formula & space group & system & experimental value & functional & remark & result \\
\hline
permingeatite (Cu3SbSe4) & - & - & shear modulus 19 GPa (298 K), Young's modulus 53 GPa (298 K) & r2SCAN meta-GGA & - & shear modulus G 24 GPa; E-modulus 63 GPa \\
In2Se5 & C2/c & - & - & HSE06+D3 & - & theoretical band gap Eg 1.9 eV \\
NaZn2InTe4 & I-4, #82 & - & - & HSEsol & - & volume 32 Å³ per atom \\
Au8GeS6 & Pna21 & - & - & r2SCAN meta-GGA & - & mass density 8.84 g/cc; energy relative to competing phases 114 meV atom⁻¹; cohesion energy 3.32 eV per atom \\
K2BaBi3O9 & P-3m1, #164 & - & - & r2SCAN+rVV10, from the Fermi surface & - & average plasma frequency 3.41 eV \\
TbSF & P4/nmm, #129 & - & - & r2SCAN meta-GGA & - & maximum acousto-optic figure of merit M2 for longitudinal waves 4.47 10⁻¹⁵ s³/kg; highest value of the Brillouin figure n⁷p²/(ρv) 196.8 10⁻⁹ m² s/kg; pressure dependence of the mean index of refraction d⟨n⟩/dP 3.45 10⁻³ per GPa; max. stress optical coefficient (SOC) 6.58 per TPa \\
Rb2GeS3 & C2/m, #12 & - & volume 30.40 Å³/atom (296 K, diffraction) & r2SCAN meta-GGA & - & volume 31 Å³ per atom \\
K3AuSi4 & Pmmn, #59 & - & - & r2SCAN meta-GGA & - & B0 24 GPa \\
La2CoGaO6 & R-3, #148 & - & - & HSE06 hybrid DFT & - & theoretical band gap Eg 3.7 eV \\
MgZr3N & Pm-3m, #221 & (111) slab & - & r2SCAN meta-GGA & - & surface energy per unit area 1.9 J/m² \\
1T-HfSe2 & - & - & density 7.46 g/cm³ & optB86b-vdW & - & mass density 7.49 g/cc; energy relative to competing phases -164 meV atom⁻¹ \\
La6ZnSi2 & Ama2, #40 & spin-orbit: if heavy & - & linear response in r2SCAN & - & λep 1.32 \\
defect chalcopyrite CdGa2S4 & - & - & - & strained cells' levels (r2SCAN, without spin-orbit coupling) & - & deformation potential Ξ of the conduction band 4.6 eV \\
Cu2ZnSiTeS3 & Cm, #8 & - & - & r2SCAN meta-GGA & - & high-frequency dielectric constant ε∞ (r2SCAN) 7.73 \\
CaGd2Te4 & P2/m & - & - & Boltzmann equation in r2SCAN & without scattering by spins & lattice thermal conductivity anisotropy ratio κ_max/κ_min at 300 K (BTE, r2SCAN) 2.19; smallest eigenvalue of the κL tensor at 300 K (r2SCAN-BTE) 1.60 W m⁻¹ K⁻¹; isotropic average of the lattice thermal conductivity tensor at 300 K (Boltzmann transport, r2SCAN meta-GGA) 2.64 W m⁻¹ K⁻¹ \\
V2B & I4/m, #87 & (130) slab & - & r2SCAN meta-GGA & - & surface energy per unit area 3.8 J/m² \\
TlYSe2 & R-3m, #166 & - & - & r2SCAN+rVV10 & - & lattice thermal conductivity κa at 300 K from r2SCAN BTE calculations 1.98 W m⁻¹ K⁻¹; κph(300 K) parallel to b from the Peierls–Boltzmann equation at the r²SCAN level 1.98 W m⁻¹ K⁻¹; lattice thermal conductivity κL in the c direction at 300 K from the phonon BTE with the r2SCAN functional 1.40 W m⁻¹ K⁻¹; phonon mean free path at 50% cumulative lattice thermal conductivity at 300 K (BTE, r2SCAN) 9.9 nm; mean κ_lat at 300 K with no phonon–isotope scattering (r2SCAN phonon BTE) 1.79 W m⁻¹ K⁻¹; 4-phonon to total scattering rate ratio for heat-carrying modes (phonon BTE, r2SCAN, 300 K) 18.2 % \\
B20 CoSi & P213 & - & formation enthalpy -100.8 kJ/mol (298 K) & r2SCAN meta-GGA & - & E_form -0.5 eV per atom \\
gamma-Ca2GeO4 & - & - & - & PBE0 & without LO-TO splitting & ω_max(Γ) 762 cm⁻¹ \\
Ag2CdSnSe3S & Cm & gap: G0W0, wavelength: 365, period: 100, width: 30, height: 150 & - & r2SCAN with the gap of G0W0 from r2SCAN, with independent particles & - & refractive index n of the film at 365 nm 2.76; imaginary part of the film's refractive index at 365 nm 0.56 \\
Ca3GaN3 & P63/m & - & - & DD-RSH-CAM with spin-orbit coupling & - & theoretical bandgap difference (lowest direct − fundamental, DD-RSH-CAM) 0.32 eV \\
Cu2ZnSnSe2S2 & Fmm2, #42 & - & - & r2SCAN meta-GGA & - & absolute ratio of negative- to positive-Grüneisen mode contributions to thermal expansion at 300 K, calculated with r²SCAN 10 %; fully quasi-harmonic mean linear thermal expansivity at T = 300 K computed with r2SCAN 10.3 ppm/°C; r2SCAN adiabatic barocaloric coefficient dT/dp at 300 K 4.83 K/GPa \\
Sc4Zr3O12 & P-1, #2 & - & - & r2SCAN meta-GGA & - & shear modulus G 79 GPa; E-modulus 209 GPa \\
CdSb2F8 & C2/c & - & - & HSE06 hybrid DFT & - & theoretical band gap Eg 5.2 eV \\
PbOsO3 & Fd-3m, #227 & - & - & r2SCAN meta-GGA & - & net magnetic moment μ 0.0 μ_B/atom \\
CaTi2SnO6 & Amm2 & - & - & r2SCAN meta-GGA & with spin-orbit coupling & energy relative to competing phases 41 meV atom⁻¹ \\
Sc2TiN3 & P-3m1 & - & - & r2SCAN meta-GGA & - & shear modulus G 186 GPa; E-modulus 444 GPa \\
layered alpha-LiAlO2 & - & - & - & r2SCAN meta-GGA & - & shear modulus G 115 GPa; E-modulus 278 GPa \\
TiAg2 & P4/nmm & - & - & r2SCAN meta-GGA & - & net magnetic moment μ 0.0 μ_B/atom \\
Ag5InSn & C2/c, #15 & - & - & r2SCAN meta-GGA & - & net magnetic moment μ 0.0 μ_B/atom \\
PbNd2Si2Se8 & Cc, #9 & - & - & at 0 K, r2SCAN+rVV10 & - & maximum clamped Pockels coefficient r^S 3.36 pm/V; maximum clamped electro-optic figure of merit n³r 63.9 pm/V; maximum ratio of clamped n³r to the dielectric constant in the field direction 4.26 pm/V \\
orthorhombic MgGeN2 & Pna21, #33 & - & - & strained cells' levels (r2SCAN, without spin-orbit coupling) & - & valence-band deformation potential 3.5 eV \\